Computed values

We ran HSEsol+SOC on YPb$_{2}$ in Cmcm and found that its density of states within about 0.2 eV of the Fermi energy is 0.482 states/eV per atom.

We ran GGA-PBEsol on In4N2PSb in Cm and found that its density of states within about 0.2 eV of the Fermi energy is 0.209 states/eV per atom, its arithmetic mean of the Voigt and Reuss shear moduli is 24.13 GPa, its Hill Young's modulus E$_{H}$ is 65.03 GPa, its Poisson's ratio (Hill) is 0.347, its empirically estimated Vickers hardness is 3.643 GPa and its polycrystalline P-wave velocity is 4.119 km/s.

When Sr$_{4}$As$_{2}$N in I4/mmm is calculated with PET-OMat-S (machine-learned potential), the bulk modulus is 43 GPa.

We ran HSE06 hybrid DFT on ScZn$_{2}$ in Fd$\bar{3}$m (remark: doubtful: it includes the strain energy of another functional's geometry) and found that its ΔE (vs. P6/mmm phase) is 27.48 meV/atom.

We ran r2SCAN meta-GGA on ZnGeAsSb in Cc and found that its softest optical mode frequency at q = 0 (negative if unstable) is 62.96 cm-1.

We ran DFT-LDA on AlB2-type calcium disilicide in P6/mmm (at 10 GPa) (remark: without LO-TO splitting) and found that its highest optical phonon frequency at Γ is 492 cm-1. Measurements on CaSi2 (layered Zintl phase, R-3m) at ambient pressure find a highest zone-centre phonon of 415 cm⁻¹ (powder, Raman spectroscopy).

When Ga$_{6}$P$_{2}$As$_{3}$Sb in P$\bar{4}$m2 is calculated with DFT-LDA (remark: without LO-TO splitting), the highest optical phonon frequency at Γ is 361 cm-1.

We ran HSE06 hybrid DFT on RbNaCdF$_{6}$ in P312 (+3% shear strain between [11-20] and [0001]) (remark: doubtful: the cell isn't fully relaxed) and found that its calculated VBM–CBM gap is 0.00 eV.